| Compound | Space group | Functional | Result | lab value |
|---|---|---|---|---|
| 33R-SiC | R3m | HSE06 | computed E_gap 2.89 eV | band gap = 3.0 eV (33R, 4.2 K) |
| CsCl-type CoFe | - | WC | mean atomic volume 11.2 A^3/atom | volume = 11.66 Å³/atom (diffraction) |